compound; space group; case; functional; result; lab value
RuNiGe4; R-3m; -; r²SCAN; "length of lattice vector a 4.067 angstrom; c-axis lattice parameter 20.16 angstrom; ρ 7.767 g/cm3; mean NN distance 2.473 angstrom"; -
fct iron platinum; -; -; AM05; total magnetic moment per atom 1.61 μB/atom; net moment = 1.7 μB/atom
Sn2GeSiO8; Pmmm; -; SevenNet-l3i5 (machine-learned potential); volume per atom 10.7 Å^3/atom; -
CaAgP; P-62m; uniaxial strain ε = +0.5% along [0001]; PET-OMat-S (machine-learned potential); volume per atom 20.3 Å^3/atom; unstrained CaAgP (P-62m): volume = 19.93 Å³/atom (diffraction)